Simulation summary

Experimentally, unstrained TiN (Fm-3m) has a volume of 9.49 Å³/atom (diffraction). r²SCAN predicts that TiN (+1% axial strain in the [110] direction) has a volume per atom of 9.6 Å³ per atom.
MACE-MPA-0 (machine-learned potential) predicts that rhombohedral CoRuSi$_4$ (R-3m, no. 166) (at a pressure of 3 GPa) has a volume per atom of 13.8 Å³ per atom.
Experiment gives TaRbO3 (C2/m) a volume of 16.53 Å³/atom (diffraction). LDA gives cubic TaRbO$_3$ (Pm-3m, no. 221) a volume per atom of 12.7 Å³ per atom.
Experiment gives SrTiO3 (Pm-3m) at ambient pressure a volume of 11.91 Å³/atom (diffraction). PBE+SOC predicts that SrTiO3 (P4mm) (at 5 GPa) has a volume per atom of 11.9 Å³ per atom.
PET-OMAD-S (machine-learned potential) gives orthorhombic TaZrSiGe (Pmm2, no. 25) a volume per atom of 17.1 Å³ per atom.
r²SCAN gives Ti3N2O3 (Cm) (+1% biaxial strain in the (010) plane) a volume per atom of 11.6 Å³ per atom.
PET-OMat-S (machine-learned potential) gives L12 Al$_3$Y a volume per atom of 19.4 Å³ per atom.
PBE predicts that orthorhombic Ti$_4$NbZr$_3$Si$_8$ (Pmm2, no. 25) (+0.8% biaxial strain parallel to (001)) has a volume per atom of 16.2 Å³ per atom.
Measurements on unstrained ZnO (P63mc) find a volume of 11.90 Å³/atom (293 K, diffraction). PBEsol predicts that rock-salt ZnO (Fm-3m, no. 225) (+0.5% biaxial strain parallel to (001)) has a volume per atom of 9.8 Å³ per atom.
Measurements on TaCo3 (Pm-3m) at ambient pressure find a volume of 12.36 Å³/atom (diffraction). EAM (force field) gives L12 TaCo3 (Pm-3m) (at 3 GPa) a volume per atom of 12.2 Å³ per atom.
PET-MAD-S 1.6 (machine-learned potential) gives rhombohedral Sn$_2$Ge$_2$SSe$_3$ (R-3m, no. 166) a volume per atom of 24.2 Å³ per atom.
Stillinger-Weber (force field) gives CdHgTe2 (P3m1) (-1% biaxial strain in the (0001) plane) a volume per atom of 33.4 Å³ per atom.
PET-OMat-S (machine-learned potential) gives rhombohedral ordered AlAs$_{0.5}$Sb$_{0.5}$ (R3m, no. 160) (-1.5% biaxial strain parallel to (0001)) a volume per atom of 26.2 Å³ per atom.
LDA predicts that cubic CuNi (Pm-3m, no. 221) has a volume per atom of 10.5 Å³ per atom.
In the lab, Sb2Te3 (R-3m) shows a volume of 31.97 Å³/atom (302 K, diffraction). PBE+D3(BJ) predicts that β-Sb$_2$Te$_3$ has a volume per atom of 30.8 Å³ per atom.
PET-OMat-S (machine-learned potential) gives tetragonal ordered Zr$_{0.5}$Ti$_{0.5}$S$_2$ (I-4m2, no. 119) a volume per atom of 22.6 Å³ per atom.
r²SCAN gives trigonal ordered Si$_{0.5}$Ge$_{0.5}$ (P3m1, no. 156) a volume per atom of 21.4 Å³ per atom.
LAK gives cubic Ag$_2$Pt (Fm-3m, no. 225) a volume per atom of 22.0 Å³ per atom.
optB88-vdW gives orthorhombic SnGeSeTe (Pmn2$_1$, no. 31) (-1% axial strain in the [001] direction) a volume per atom of 30.1 Å³ per atom.
When W2NiLi2O8 (P-1) is measured, the volume is 10.34 Å³/atom (diffraction). PBE gives triclinic W$_2$NiLi$_2$O$_8$ (P-1, no. 2) a volume per atom of 10.6 Å³ per atom.
PBE predicts that monoclinic Sn$_4$Cu$_3$Au (C2/m, no. 12) (-0.75% biaxial strain parallel to (001)) has a volume per atom of 20.8 Å³ per atom.
PBEsol gives trigonal InSc$_2$Y$_3$Sb$_6$ (P3m1, no. 156) a volume per atom of 27.1 Å³ per atom.
PBEsol predicts that orthorhombic In$_2$B$_2$P$_3$As (Pmm2, no. 25) (+1.5% biaxial strain parallel to (100)) has a volume per atom of 18.4 Å³ per atom.
PET-OMat-S (machine-learned potential) predicts that hexagonal MnBaS$_3$ (P6$_3$/mmc, no. 194) has a volume per atom of 22.2 Å³ per atom.
revPBE predicts that Al3NAs2 (Imm2) has a volume per atom of 18.7 Å³ per atom.
PET-OMat-S (machine-learned potential) gives rhombohedral TaNbCSi (R3m, no. 160) (at a pressure of 5 GPa) a volume per atom of 13.9 Å³ per atom.
PET-OMat-S+D3(BJ) (machine-learned potential) gives CsInP2S6 (Imm2) a volume per atom of 26.6 Å³ per atom.
When unstrained SnO2 (P42/mnm) is measured, the volume is 11.97 Å³/atom (diffraction). PET-OMat-S (machine-learned potential) predicts that SnO2 (I4/m) (-1.6% uniaxial strain along [001]) has a volume per atom of 15.6 Å³ per atom.
rev-vdW-DF2 gives cubic TaBaO$_3$ (Pm-3m, no. 221) a volume per atom of 13.8 Å³ per atom.
LDA gives monoclinic ordered InSb$_{0.4}$As$_{0.6}$ (C2, no. 5) a volume per atom of 30.0 Å³ per atom.
SevenNet-0 (machine-learned potential) predicts that cubic LaLiCs$_2$I$_6$ (Fm-3m, no. 225) has a volume per atom of 46.4 Å³ per atom.
PBE+D3(BJ) gives ZrPt3Se8 (P2/m) (-0.8% biaxial strain in the (001) plane) a volume per atom of 21.3 Å³ per atom.